Simulation summary

ordered Mg0.2Hg0.4Zn0.4Se [I-4m2] | DFT-PBEsol | C13: 48.07 GPa | C33: 69.88 GPa | C44: 24.83 GPa | Poisson's ratio νH in the Hill approximation: 0.351 | longitudinal wave velocity of the polycrystalline aggregate: 3.600 km/s | transverse sound velocity vt of the polycrystalline aggregate: 1.725 km/s
AuCu2Zn [I-4m2] | DFT-PBEsol | C13: 141.1 GPa | C33: 188.1 GPa | C44: 59.09 GPa | Poisson's ratio νH in the Hill approximation: 0.383 | longitudinal wave velocity of the polycrystalline aggregate: 4.146 km/s | transverse sound velocity vt of the polycrystalline aggregate: 1.803 km/s
Sc1 Y2 Zn1 [P4/mmm] | DFT-PBEsol | C13: 42.77 GPa | C33: 67.16 GPa | C44: 40.25 GPa | Drude ħω_p (rms average over x, y and z): 3.111 eV | ab-plane unscreened plasma frequency: 3.458 eV | intraband plasma frequency ωp (E ∥ c): 2.261 eV
YPt2Ag [I4/mmm] | DFT-PBEsol | C13: 134.2 GPa | C33: 227.5 GPa | C44: 80.96 GPa | Drude ħω_p (rms average over x, y and z): 4.822 eV | ab-plane unscreened plasma frequency: 4.828 eV | intraband plasma frequency ωp (E ∥ c): 4.809 eV
Mn2 Pd1 Pt1 [P4/mmm] | hybrid DFT (HSE06) (remark: not the ground state) | C13: 125.5 GPa | C33: 151.0 GPa | C44: 88.33 GPa | largest local magnetic moment (spin contribution): 4.398 μB | Poisson's ratio νH in the Hill approximation: 0.330 | longitudinal wave velocity of the polycrystalline aggregate: 4.326 km/s; vs expt.: ordered moment 4.093 μB (L1_0 (CuAu-I type), Pt/Pd disordered, for Mn, 296 K, neutron powder diffraction)
Au1 Ga2 Zr1 [P4/mmm] | DFT-PBEsol | C13: 93.41 GPa | C33: 190.4 GPa | C44: 62.74 GPa | Poisson's ratio νH in the Hill approximation: 0.313 | longitudinal wave velocity of the polycrystalline aggregate: 4.428 km/s | transverse sound velocity vt of the polycrystalline aggregate: 2.311 km/s
BaPtZn [P-6m2] | DFT-PBEsol | C13: 37.75 GPa | C33: 68.67 GPa | C44: 23.69 GPa | Drude ħω_p (rms average over x, y and z): 3.740 eV | ab-plane unscreened plasma frequency: 4.086 eV | intraband plasma frequency ωp (E ∥ c): 2.931 eV
Cd1 In4 P4 Se1 [R3m] | DFT-PBEsol | C13: 38.04 GPa | C33: 116.3 GPa | C44: 23.87 GPa | Poisson's ratio νH in the Hill approximation: 0.307 | longitudinal wave velocity of the polycrystalline aggregate: 4.510 km/s | transverse sound velocity vt of the polycrystalline aggregate: 2.380 km/s
NaIrS2 [P-3m1] | DFT-PBEsol | C13: 41.35 GPa | C33: 97.96 GPa | C44: 27.17 GPa | Poisson's ratio νH in the Hill approximation: 0.280 | longitudinal wave velocity of the polycrystalline aggregate: 4.508 km/s | transverse sound velocity vt of the polycrystalline aggregate: 2.491 km/s
ordered AlAs0.8Sb0.2 [R3m] | DFT-PBEsol | C13: 35.66 GPa | C33: 132.6 GPa | C44: 32.09 GPa | Poisson's ratio νH in the Hill approximation: 0.269 | Vickers hardness predicted by an empirical model: 5.544 GPa | longitudinal wave velocity of the polycrystalline aggregate: 5.498 km/s
Ir1 K1 S2 [P-3m1] | DFT-PBEsol | C13: 39.67 GPa | C33: 112.4 GPa | C44: 31.50 GPa | Poisson's ratio νH in the Hill approximation: 0.273 | longitudinal wave velocity of the polycrystalline aggregate: 4.654 km/s | transverse sound velocity vt of the polycrystalline aggregate: 2.599 km/s
Ac2 Mg1 O4 [I4/mmm] | DFT-PBEsol | C13: 95.89 GPa | C33: 251.6 GPa | C44: 77.06 GPa | Poisson's ratio νH in the Hill approximation: 0.263 | longitudinal wave velocity of the polycrystalline aggregate: 5.258 km/s | transverse sound velocity vt of the polycrystalline aggregate: 2.980 km/s
Cl6 Ge1 Hg1 [R-3] | DFT-PBEsol | C13: 20.33 GPa | C33: 59.14 GPa | C44: 3.74 GPa | Poisson's ratio νH in the Hill approximation: 0.403 | longitudinal wave velocity of the polycrystalline aggregate: 2.763 km/s
TiNbZn2 [P4/mmm] | DFT-PBEsol | C13: 116.1 GPa | C33: 199.1 GPa | C44: 121.2 GPa | Poisson's ratio νH in the Hill approximation: 0.308 | longitudinal wave velocity of the polycrystalline aggregate: 5.502 km/s | transverse sound velocity vt of the polycrystalline aggregate: 2.896 km/s
Cu2 Ga1 S4 Sc1 [I-42m] | DFT-PBEsol | C13: 71.64 GPa | C33: 94.87 GPa | C44: 20.29 GPa | Poisson's ratio νH in the Hill approximation: 0.410
Be3 S8 Zn5 [P3m1] | DFT-PBEsol | C13: 48.41 GPa | C33: 174.5 GPa | C44: 35.60 GPa | Poisson's ratio νH in the Hill approximation: 0.291 | longitudinal wave velocity of the polycrystalline aggregate: 6.155 km/s | transverse sound velocity vt of the polycrystalline aggregate: 3.342 km/s
Li6NCl3 [P-3m1] | DFT-PBEsol | C13: 16.97 GPa | C33: 71.94 GPa | C44: 24.81 GPa | Poisson's ratio νH in the Hill approximation: 0.212 | longitudinal wave velocity of the polycrystalline aggregate: 6.251 km/s | transverse sound velocity vt of the polycrystalline aggregate: 3.777 km/s
Cu1 Hf1 Pd2 [I4/mmm] | DFT-PBEsol | C13: 149.3 GPa | C33: 277.9 GPa | C44: 89.06 GPa | Poisson's ratio νH in the Hill approximation: 0.328 | longitudinal wave velocity of the polycrystalline aggregate: 4.751 km/s | transverse sound velocity vt of the polycrystalline aggregate: 2.403 km/s
Sc2O2S (scandium oxysulfide) [P-3m1] | N12 | C13: 99.52 GPa | C33: 246.8 GPa | C44: 92.55 GPa | Poisson's ratio νH in the Hill approximation: 0.281 | longitudinal wave velocity of the polycrystalline aggregate: 8.050 km/s | transverse sound velocity vt of the polycrystalline aggregate: 4.444 km/s
Cl6 Ir1 Li1 Tl2 [I4/m] | hybrid DFT (HSE06) | C13: 22.35 GPa | C33: 23.77 GPa | C44: 7.64 GPa | Poisson's ratio νH in the Hill approximation: 0.374 | longitudinal wave velocity of the polycrystalline aggregate: 2.460 km/s | transverse sound velocity vt of the polycrystalline aggregate: 1.102 km/s
F6 Ga1 Rh1 [R-3] | hybrid DFT (HSE06) | C13: 39.24 GPa | C33: 119.4 GPa | C44: 66.77 GPa | Poisson's ratio νH in the Hill approximation: 0.134 | longitudinal wave velocity of the polycrystalline aggregate: 4.509 km/s | transverse sound velocity vt of the polycrystalline aggregate: 2.931 km/s
SrZrO2S [P4mm] | DFT-PBEsol | C13: 74.52 GPa | C33: 87.19 GPa | C44: 30.42 GPa | Poisson's ratio νH in the Hill approximation: 0.312 | longitudinal wave velocity of the polycrystalline aggregate: 5.735 km/s | transverse sound velocity vt of the polycrystalline aggregate: 2.997 km/s
Ca1 Li4 Sb2 [R-3m] | DFT-PBEsol | C13: 11.49 GPa | C33: 65.09 GPa | C44: 21.61 GPa | Poisson's ratio νH in the Hill approximation: 0.175 | longitudinal wave velocity of the polycrystalline aggregate: 4.514 km/s | transverse sound velocity vt of the polycrystalline aggregate: 2.833 km/s
InGaAl2Sb4 [P-4m2] | DFT-PBEsol | C13: 38.51 GPa | C33: 74.39 GPa | C44: 34.37 GPa | Poisson's ratio νH in the Hill approximation: 0.274 | Vickers hardness predicted by an empirical model: 4.098 GPa | longitudinal wave velocity of the polycrystalline aggregate: 4.179 km/s
ordered NaMgAs0.5Sb0.5 [P4mm] | N12 | C13: 17.21 GPa | C33: 56.62 GPa | C44: 16.18 GPa | Poisson's ratio νH in the Hill approximation: 0.241 | longitudinal wave velocity of the polycrystalline aggregate: 4.237 km/s | transverse sound velocity vt of the polycrystalline aggregate: 2.475 km/s
Cu3 Rb1 Se2 [P-3m1] | DFT-PBEsol | C13: 13.96 GPa | C33: 17.83 GPa | C44: 16.88 GPa | Poisson's ratio νH in the Hill approximation: 0.263 | longitudinal wave velocity of the polycrystalline aggregate: 2.673 km/s | transverse sound velocity vt of the polycrystalline aggregate: 1.516 km/s
Be1 Bi1 Li1 [P63mc] | DFT-PBEsol | C13: 17.94 GPa | C33: 108.2 GPa | C44: 36.16 GPa | Poisson's ratio νH in the Hill approximation: 0.191 | longitudinal wave velocity of the polycrystalline aggregate: 3.888 km/s | transverse sound velocity vt of the polycrystalline aggregate: 2.402 km/s
ScAgSe2 [P-421m] | DFT-PBEsol | C13: 56.25 GPa | C33: 87.69 GPa | C44: 39.17 GPa | Poisson's ratio νH in the Hill approximation: 0.300 | longitudinal wave velocity of the polycrystalline aggregate: 4.217 km/s | transverse sound velocity vt of the polycrystalline aggregate: 2.255 km/s
Ag2 Co5 [I4/mmm] | DFT (r2SCAN) (remark: doubtful: it relaxed to a cell whose proportions differ from the given one's by over 8%) | C13: 134.6 GPa | C33: 184.1 GPa | C44: 81.73 GPa | largest local magnetic moment (spin contribution): 2.079 μB | Poisson's ratio νH in the Hill approximation: 0.322 | longitudinal wave velocity of the polycrystalline aggregate: 4.981 km/s
Se1 Sr3 Te2 [P-3m1] | DFT (LDA) | C13: 31.07 GPa | C33: 65.54 GPa | C44: 36.12 GPa | Poisson's ratio νH in the Hill approximation: 0.248 | longitudinal wave velocity of the polycrystalline aggregate: 3.902 km/s | transverse sound velocity vt of the polycrystalline aggregate: 2.258 km/s
Hf2 In1 N1 [R-3m] | hybrid DFT (HSE06) | C13: 96.82 GPa | C33: 254.1 GPa | C44: 76.52 GPa | Poisson's ratio νH in the Hill approximation: 0.253 | longitudinal wave velocity of the polycrystalline aggregate: 4.761 km/s | transverse sound velocity vt of the polycrystalline aggregate: 2.736 km/s
MoVS2Se2 [P-6m2] | rVV10 | C13: 16.34 GPa | C33: 49.95 GPa | C44: 11.67 GPa | largest local magnetic moment (spin contribution): 0.766 μB | Poisson's ratio νH in the Hill approximation: 0.257